* trigonal AuGaSe2 (No. 156): PET-MAD-S 1.6 (machine-learned potential) formation energy -0.26 eV per atom
* monoclinic GaSc2AlN4 (No. 10): DFT-PBE transverse speed of sound in a polycrystal 4.951 km/s, elastic Debye temperature 752.4 K
* Ge3SiO8 (Cmmm), +1.5% biaxial strain in the (001) plane, other dimensions held: TASK theoretical smallest direct gap 3.601 eV
* tetragonal Pb2SnTiO6 (No. 99), under uniaxial strain of -3% in the [100] direction: DFT-PBEsol lattice constant c 4.270 Å, density 8.579 g/cm³, mean distance to the nearest neighbour 2.040 Å, shortest distance from O to its first shell of neighbours 1.759 Å, longest distance from O to its first shell of neighbours 2.246 Å, mean transverse strain 1.279 %
* monoclinic ordered Na0.25Rb0.75H (No. 5): revPBE+D3 (remark: doubtful: it includes the strain energy of another functional's geometry) formation energy -0.11 eV per atom
* rhombohedral Yb2RbTlS2Se2 (No. 160), -2.4% isotropic strain within the (0001) plane: DFT-PBEsol strain normal to the (0001) plane 2.234 %
* trigonal B3InN2As2 (No. 156): PET-OMAD-S (machine-learned potential) volume 12.3 Å³ per atom
* marcasite-type RuAs2 (Pnnm), +1.5% uniaxial strain along [010]: DFT-PBE volume 17.5 Å³ per atom; vs experiment: unstrained RuAs2 (Pnnm): volume 16.61 Å³/atom (diffraction)